DFT results

tetragonal Ag2 In4 Zr1 [P4/mmm, tetragonal] / PET-MAD-S 1.6 (machine-learned potential) / volume per atom: 22.0 A^3/atom
scheelite-type YVO4 / r2SCAN / volume per atom: 11.8 A^3/atom; vs measured: YVO4 (I41/amd): volume 13.28 Å³/atom (diffraction)
tetragonal Pb1 Te3 [P4/mmm, tetragonal] / SCAN / volume per atom: 32.9 A^3/atom
trigonal Hf1 Mo2 N6 Nb3 [P3m1, trigonal] / PBEsol / volume per atom: 10.4 A^3/atom